Within GW (G0W0@PBE), fluorite-type SrF2 (+1.2% isotropic strain within the (110) plane) is found to have a calculated smallest direct gap of 10.26 eV. Within DFT-r2SCAN, trigonal Hf4BNS2 (P-3m1) (remark: doubtful: it includes the strain energy of another functional's geometry) is found to have a formation energy of -1.6 eV/atom. Within MACE-MPA-0 (machine-learned potential), monoclinic Zr2HfSnTe8 (P2/m) (remark: without LO-TO splitting) is found to have a highest zone-center phonon of 169 cm-1. Within TPSS, tetragonal GaAl2PAs2 (I-4m2) (at a pressure of 2 GPa) is found to have a hole mass (harmonic mean over directions) of 0.244 m_e. Within PET-OMat-S (machine-learned potential), CuCrS2 (P-3m1) is found to have an elastic constant C11 of 151.0 GPa, an elastic constant C12 of 57.68 GPa, an elastic constant C13 of 64.96 GPa, an elastic constant C33 of 172.5 GPa and an elastic constant C44 of 2.15 GPa. trigonal Ti4S2Se3Te3 (P3m1) was studied in r2SCAN+rVV10, where its density of states within about 0.4 eV of the Fermi level equals 0.540 states/eV per atom. Within PBE+D3(BJ), trigonal Ta2Mo2Se5Te3 (P3m1) (remark: doubtful) is found to have a lattice constant c of 26.20 Å. orthorhombic ScB3N4 (Pmm2) was studied in DFT (LDA), where its density of states within about 0.2 eV of the Fermi level equals 0.181 states/eV per atom. Ge2Bi2SeTe4 (Cm) was studied in DFT-PBEsol, where its density equals 6.979 g/cm³, its mean distance to the nearest neighbour equals 2.819 Å, its lattice constant a equals 13.36 Å, its lattice constant b equals 6.055 Å, its lattice constant c equals 9.512 Å and its β of the conventional cell equals 134.6 °. Within MACE-MPA-0+D3(BJ) (machine-learned potential), orthorhombic PAsO4 (Pnma) is found to have a lowest optical phonon at the zone centre (negative if imaginary) of -29.09 cm⁻¹. Experiment gives TiSi (Pnma) a = 6.55, b = 3.64, c = 4.99 Å (published cell of synthetic TiSi, on the paper's own axes). Experiment gives unstrained TiSi (orthorhombic, Pnma) a density of 4.34 g/cm³ (printed as specific gravity). FeB-type TiSi (ε_[001] = +3%, uniaxial) was studied in DFT-PBE, where its lattice constant a equals 6.489 Å, its lattice constant b equals 3.628 Å, its lattice constant c equals 5.159 Å, its density equals 4.153 g/cm³, its mean distance to the nearest neighbour equals 2.499 Å and its shortest distance from Ti to its first shell of neighbours equals 2.580 Å. Within DFT-PBEsol, HfSiO4 (C2) (at 4 GPa) is found to have a hole mass (harmonic mean over directions) of 2.889 m_e. Within DFT-PBEsol, orthorhombic NbCoNi2Al2 (Amm2) is found to have a density of states within about 0.2 eV of the Fermi level of 0.571 states/eV per atom. Within HSE06@PBE, orthorhombic GaAlN2 (Pmn21) (ε_[100] = +1.2%, uniaxial) is found to have a calculated smallest direct gap of 4.050 eV. Within GFN1-xTB (tight binding), orthorhombic SiGe (Imm2) (+1% isotropic strain within the (010) plane) (remark: doubtful: the gap is so narrow that the bands may be inverted) is found to have an electron effective mass of 0.34 m_e. Within PW91, a free-standing 2D crystal of WSe2 (lattice parameters set to TiSe2 values) is found to have a density of states within about 0.2 eV of the Fermi level of 0.397 states/eV per atom. A free-standing 2D crystal of Ga3Te2Se was studied in DFT-PBE, where its calculated smallest direct gap equals 1.442 eV. In experiments on HFeO2 (goethite, Pnma) at ambient pressure, the density is 4.26 g/cm³ (printed as specific gravity). triclinic HFeO2 (P-1) (at a pressure of 4 GPa) was studied in DFT-PBEsol, where its lattice constant a equals 3.051 Å, its lattice constant b equals 3.748 Å, its lattice constant c equals 6.095 Å, its density equals 4.373 g/cm³, its mean distance to the nearest neighbour equals 1.558 Å and its shortest distance from H to its first shell of neighbours equals 1.200 Å. orthorhombic HfZrRe2Si2 (Amm2) was studied in DFT-PBEsol, where its density of states within about 0.4 eV of the Fermi level equals 0.263 states/eV per atom. Within DFT-r2SCAN, a free-standing 2D crystal of MoSnS2Se2 (lattice parameters set to ZrSnS2Se2 values) is found to have a calculated band gap of 0.0 eV. Within PET-OMat-S (machine-learned potential), rhombohedral TiNb3Ru8Al4 (R-3m) (+1.2% isotropic strain within the (0001) plane) is found to have a volume of 15 Å³/atom. Within MACE-MPA-0 (machine-learned potential), monoclinic Y4PO4Cl (P2/m) is found to have a lowest optical phonon at the zone centre (negative if imaginary) of 98.46 cm⁻¹. rhombohedral B2AsSb (R3m) was studied in LAK (remark: doubtful: it includes the strain energy of another functional's geometry), where its formation energy equals 0.2 eV/atom. monoclinic Cs3KAg2Sb2 (Pm) was studied in DFT-PBE (remark: doubtful), where its mean electronic relative permittivity equals 6.925 and its long-wavelength refractive index (mean over directions) equals 2.631.